Within DFT (PBE), Sr2ZrSnO6 in Pmm2 (remark: doubtful) is found to have a hole conductivity effective mass (directional harmonic mean) of 1.355 mₑ. A15 V₃Pt in Pm3̄n was studied in DFT (PBEsol), where its D(E) averaged from about 0.2 eV below to about 0.2 eV above E_F equals 1.393 states/eV per atom. Within MACE-MPA-0 (machine-learned potential), Sr₂TiNbO₆ in P4/mmm (+0.8% uniaxial strain along [100]) is found to have a volume per atom of 13.0 Å³/atom. La₃Sc in Imm2 (+1.2% uniaxial strain along [010]) was studied in DFT-LDA (remark: doubtful: the average over energy may be far from the value at the Fermi level itself, and can even change the other way), where its D(E) averaged from about 0.2 eV below to about 0.2 eV above E_F equals 1.838 states/eV per atom. MgCuO₂ in P6̄m2 was studied in DFT (r2SCAN), where its ΔH_f equals -1.76 eV/atom. Within DFT (PBE), W₂Mo₅N₇ in P6̄m2 is found to have an a-axis lattice constant of 2.875 Å, a cell length c of 20.06 Å, a mass per unit volume of 10.93 g/cm3, an avg. NN distance r_NN of 2.179 Å, a shortest Mo–neighbor distance in the first coordination shell of 2.182 Å and a largest Mo–ligand distance in the first coordination shell of 2.239 Å. CsRbO in F4̄3m (-1% biaxial strain in the (001) plane) was studied in HSE06@PBE, where its computed direct band gap equals 3.694 eV. In experiments on AlSb (F-43m), the static permittivity is 11 (300 K). Within DFT (PBE), AlSb (remark: doubtful) is found to have an ε(0) of 13.3. In the lab, CaAl2 (Fd-3m) shows a bulk modulus of 47 GPa. C15 CaAl₂ in Fd3̄m was studied in DFT (PBE), where its B_0 equals 56 GPa. Experiment gives Mg0.5Zn0.5O (alloy) a band gap of 4.5 eV (film, metastable solid solution). MgZnO₂ in P3m1 (+3.6% uniaxial strain along [0001]) was studied in DFT (PBE), where its computed electronic band gap equals 1.63 eV. SiGe in I-4m2 was studied in DFT-LDA, where its D(E) averaged from about 0.2 eV below to about 0.2 eV above E_F equals 0.367 states/eV per atom and its ⟨v_F⟩ equals 13.11 10⁵ m/s. Within rSCAN, K₂PdC₂ in P3̄m1 (on the lattice of Rb2PdC2) (remark: doubtful) is found to have a hole conductivity effective mass (directional harmonic mean) of 0.739 mₑ. As measured, MnO2 (Pnma) has a formation enthalpy of -520.1 kJ/mol (orthorhombic, 298 K). R-MnO₂ was studied in DFT-LDA (remark: doubtful: it includes the strain energy of another functional's geometry), where its ΔH_f equals -1.96 eV/atom. Within PET-OMAD-S (machine-learned potential), ScNbGa₂ in Pmm2 is found to have a volume per atom of 17.7 Å³/atom. Within DFT (PBEsol), Ni₂SiO₄ in Fd3̄m (+2.4% biaxial strain in the (111) plane) is found to have a magnetic moment per atom of 0.57 μB per atom. Cd₄SSe₂Te in Pm was studied in Stillinger-Weber (force field), where its minimum optical phonon frequency ω_min at the Γ point (imaginary modes negative) equals 67.50 cm-1. Cs2HF in R-3m (+1.2% uniaxial strain along [0001]) was studied in DFT-LDA (remark: doubtful; without LO-TO splitting), where its maximum zone-center phonon frequency (no LO-TO splitting) equals 638 cm-1. Measurements on Nb2O5 (phase not stated) find an electron mass of 3 m_e (density-of-states). Nb2O5 in P2/m was studied in DFT (PBEsol), where its electron band mass equals 0.65 mₑ. GaScO₃ in R3m was studied in mBJ, where its hole conductivity effective mass (directional harmonic mean) equals 0.982 mₑ. Within vdW-DF-cx, AuGa3 in Pm-3n (at 10 GPa) (remark: doubtful) is found to have a D(E) averaged from about 0.2 eV below to about 0.2 eV above E_F of 0.371 states/eV per atom. InGa₂AlS₆ in R3 was studied in DFT (PBE), where its hole conductivity effective mass (directional harmonic mean) equals 0.657 mₑ. Within DFT (PBEsol), CdZn₃O₄ in Pm is found to have a volume per atom of 12.9 Å³/atom. Within DFT (PBE), La₂MnAlO₆ in P4/mmm (at 4 GPa) is found to have a maximum atom-resolved spin moment of 2.800 μ_B. Within PET-MAD-S 1.6 (machine-learned potential), YScInN₃ in P3m1 is found to have a ΔH_f of -1.37 eV/atom. BiScO₃ in P4mm (at 12 GPa) was studied in DFT (PBEsol) (remark: without LO-TO splitting), where its maximum zone-center phonon frequency (no LO-TO splitting) equals 709 cm-1. GaBNAs in P6̄m2 was studied in r²SCAN+D4, where its computed direct band gap equals 0.982 eV. FeNi₂TeO₆ in R3 was studied in DFT (r2SCAN), where its maximum atom-resolved spin moment equals 3.960 μ_B. Within MACE-MPA-0 (machine-learned potential), Ta₄Cr₂N₃ in C2/m is found to have a ΔH_f of -0.68 eV/atom. MnI₂ in P3̄m1 (at 8 GPa) was studied in LDA+U (remark: not the ground state), where its magnetic moment per atom equals 1.67 μB per atom. In the lab, BaZrO3 (Pm-3m) shows a volume of 14.73 Å³/atom (diffraction). BaZrO₃ in I4/m was studied in CHGNet 0.3.0 (machine-learned potential), where its volume per atom equals 18.1 Å³/atom. A sheet of TaWMoS6 (+2.4% biaxial strain in its plane) was studied in DFT (r2SCAN), where its avg. NN distance r_NN equals 2.432 Å, its geometric thickness (center to center of the outermost atoms) equals 3.058 Å, its shortest Ta–neighbor distance in the first coordination shell equals 2.460 Å and its largest Ta–ligand distance in the first coordination shell equals 2.501 Å. As measured, unstrained Si3N4 (P31c) has an optical gap of 5.6 eV (powder, diffuse reflectance edge). α-Si₃N₄ (+1.5% uniaxial strain along [1-100]) was studied in HSE06@PBE, where its computed electronic band gap equals 5.98 eV.